At the DFT (LDA) level, trigonal ordered Ba0.5Sr0.5HgP in P-3m1, No. 164 shows a volume of 25 Å³/atom.

At the SevenNet-l3i5+D3(BJ) (machine-learned potential) level, Cs2HfI3Cl3 in Fmm2 (remark: without LO-TO splitting) shows a highest phonon wavenumber at q = 0 (without LO–TO splitting) of 290 cm⁻¹.

According to HISS, monoclinic Al3HfC2N2 in C2/m, No. 12 has a DOS within ~0.2 eV of E_F of 0.139 states/eV per atom.

According to PET-OMat-S (machine-learned potential), Hf2TaTe6 in C2/m (remark: doubtful: it includes the strain energy of another functional's geometry) has a formation enthalpy of -0.6 eV atom⁻¹.

According to PET-OMAD-S (machine-learned potential), trigonal Hg2MgS3 in P-3m1, No. 164 has a stiffness matrix element C44 of 5.58 GPa, a ν_H of 0.414, a polycrystalline P-wave velocity of 3.501 km s⁻¹, a v_t (polycrystal) of 1.339 km s⁻¹ and an elastic Debye temperature θ_D of 168.3 K.

According to DFT-PBEsol, rhombohedral Cu4CaAs2 in R-3m, No. 166 (+3.6% shear strain between [11-20] and [1-100]) has a DOS within ~0.2 eV of E_F of 0.216 states/eV per atom, a strain energy per atom of 3.236 meV atom⁻¹ and a shearing stress (τ) of 1.845 GPa.

At the mBEEF level, tetragonal PbGa4Zn3Sr2 in P-4m2, No. 115 shows a theoretical bandgap of 0.0 eV.

According to DFT-HSE06, monoclinic Cu2GeS3 in Cc, No. 9 has an a-axis length of 6.464 Å, a unit cell dimension b of 11.34 Å, a lattice constant c of 6.443 Å, a theoretical density of 4.388 g/cm^3, an average distance from each atom to its closest neighbor of 2.246 Å and a β angle of the conventional unit cell of 108.6 degrees. Experimentally, it has a = 6.449, b = 11.319, c = 6.428 Å (on the paper's own axes) and a density of 4.36 g/cm³.